Calculated properties

[PET-OMat-S (machine-learned potential)] Ru2GeSi [P21], +1.5% biaxial strain in the (001) plane (remark: without LO-TO splitting): highest phonon wavenumber at q = 0 (without LO–TO splitting) = 404 1/cm
[DFT (PBEsol)] LiInSe2 [P-4m2] (remark: without LO-TO splitting): highest phonon wavenumber at q = 0 (without LO–TO splitting) = 356 1/cm
[DFT (PBEsol)] Ru2PtNi [P-6m2] (remark: without LO-TO splitting): highest phonon wavenumber at q = 0 (without LO–TO splitting) = 268 1/cm
[PET-OMAD-S (machine-learned potential)] rhombohedral IrPb [R-3m] (remark: without LO-TO splitting): highest phonon wavenumber at q = 0 (without LO–TO splitting) = 155 1/cm
[PET-MAD-S 1.6 (machine-learned potential)] rhombohedral HfTa2NbC4 [R3m] (remark: without LO-TO splitting): highest phonon wavenumber at q = 0 (without LO–TO splitting) = 655 1/cm
[DFT (r2SCAN)] rutile tin dioxide [P4_2/mnm], biaxially strained by +1% in the (110) plane (remark: without LO-TO splitting): highest phonon wavenumber at q = 0 (without LO–TO splitting) = 747 1/cm [measured: unstrained SnO2 (rutile (cassiterite), P42/mnm): highest zone-centre phonon = 773 cm⁻¹ (Raman)]
[GFN1-xTB (tight binding)] orthorhombic Al4P3As [Amm2], biaxially strained by -2.4% in the (001) plane (remark: without LO-TO splitting): highest phonon wavenumber at q = 0 (without LO–TO splitting) = 400 1/cm
[DFT (PBEsol)] rhombohedral In3AlO6 [R3] (remark: without LO-TO splitting): highest phonon wavenumber at q = 0 (without LO–TO splitting) = 628 1/cm
[rev-vdW-DF2] cubic tungsten trioxide [Pm-3m], under uniaxial strain of +2% in the [001] direction (remark: without LO-TO splitting): highest phonon wavenumber at q = 0 (without LO–TO splitting) = 569 1/cm
[DFT (PBEsol)] rhombohedral MgZnO2 [R3m], biaxially strained by -1.6% in the (0001) plane (remark: without LO-TO splitting): highest phonon wavenumber at q = 0 (without LO–TO splitting) = 556 1/cm
[DFT (PBEsol)] cubic Ca6BiSiN2 [Fm-3m] (remark: without LO-TO splitting): highest phonon wavenumber at q = 0 (without LO–TO splitting) = 413 1/cm
[DFT (PBE)] rhombohedral CsLiClBr [R3m] (remark: without LO-TO splitting): highest phonon wavenumber at q = 0 (without LO–TO splitting) = 234 1/cm
[DFT (r2SCAN)] In2GaAl2P5 [R3m], +2.4% uniaxial strain along [1-100] (remark: without LO-TO splitting): highest phonon wavenumber at q = 0 (without LO–TO splitting) = 457 1/cm
[PET-OMAD-S (machine-learned potential)] BaHfPt2 [Amm2] (remark: without LO-TO splitting): highest phonon wavenumber at q = 0 (without LO–TO splitting) = 150 1/cm
[PW91] tetragonal Cd2STe [P-4m2] (remark: without LO-TO splitting): highest phonon wavenumber at q = 0 (without LO–TO splitting) = 240 1/cm
[DFT (PBE)] tungsten ditelluride, 2D slab, in-plane ε_xx = ε_yy = +3% (remark: without LO-TO splitting): highest phonon wavenumber at q = 0 (without LO–TO splitting) = 233 1/cm
[DFT (PBE)] tetragonal Pb2CGe [P-4m2] (remark: without LO-TO splitting): highest phonon wavenumber at q = 0 (without LO–TO splitting) = 409 1/cm
[PET-MAD-S 1.6 (machine-learned potential)] tetragonal SrAl4 [I4/mmm], (100) biaxial strain, ε_∥ = +1.6%, ε_⊥ = 0 (remark: without LO-TO splitting): highest phonon wavenumber at q = 0 (without LO–TO splitting) = 334 1/cm
[DFT (PBEsol)] B20 RuGe [P2_13], biaxially strained by -1.5% in the (001) plane (remark: without LO-TO splitting): highest phonon wavenumber at q = 0 (without LO–TO splitting) = 308 1/cm
[DFT (r2SCAN)] trigonal InGaAlSb3 [P3m1] (remark: without LO-TO splitting): highest phonon wavenumber at q = 0 (without LO–TO splitting) = 317 1/cm
[PET-MAD-S 1.6 (machine-learned potential)] cubic K6NCl3 [Fm-3m] (remark: without LO-TO splitting): highest phonon wavenumber at q = 0 (without LO–TO splitting) = 346 1/cm
[DFT (PBEsol)] CdZnSSe [P3m1], on the lattice of HgZnSSe (remark: without LO-TO splitting): highest phonon wavenumber at q = 0 (without LO–TO splitting) = 271 1/cm
[DFT (PBE)] CsAuCuBr3 [Ama2] (remark: without LO-TO splitting): highest phonon wavenumber at q = 0 (without LO–TO splitting) = 209 1/cm
[DFT (PBEsol)] orthorhombic TiW [Cmmm], biaxially strained by -2% in the (001) plane (remark: without LO-TO splitting): highest phonon wavenumber at q = 0 (without LO–TO splitting) = 248 1/cm
[DFT (PBE)] CdSiSb2 [P4/mmm] (remark: without LO-TO splitting): highest phonon wavenumber at q = 0 (without LO–TO splitting) = 118 1/cm
[EAM (force field)] tetragonal W2AuAl5 [P4/mmm] (remark: without LO-TO splitting): highest phonon wavenumber at q = 0 (without LO–TO splitting) = 269 1/cm
[PET-OMat-S (machine-learned potential)] monoclinic V2TaNbC4 [C2/m] (remark: without LO-TO splitting): highest phonon wavenumber at q = 0 (without LO–TO splitting) = 673 1/cm
[PW91] YP [Fm-3m] (remark: without LO-TO splitting): highest phonon wavenumber at q = 0 (without LO–TO splitting) = 240 1/cm
[WC] tetragonal PtOS [P4/nmm], cell parameters taken from ZrOS (remark: without LO-TO splitting): highest phonon wavenumber at q = 0 (without LO–TO splitting) = 393 1/cm
[DFT (PBE)] tetragonal sodium iron arsenide [P4/nmm] (remark: doubtful; without LO-TO splitting): highest phonon wavenumber at q = 0 (without LO–TO splitting) = 297 1/cm [measured: highest zone-centre phonon = 281 cm⁻¹ (single crystal, polarised Raman scattering)]
[EAM (force field)] orthorhombic Fe2CoPdNi4 [Pmmm] (remark: without LO-TO splitting): highest phonon wavenumber at q = 0 (without LO–TO splitting) = 295 1/cm
[SevenNet-0 (machine-learned potential)] L10 CoNi [P4/mmm] (remark: without LO-TO splitting): highest phonon wavenumber at q = 0 (without LO–TO splitting) = 265 1/cm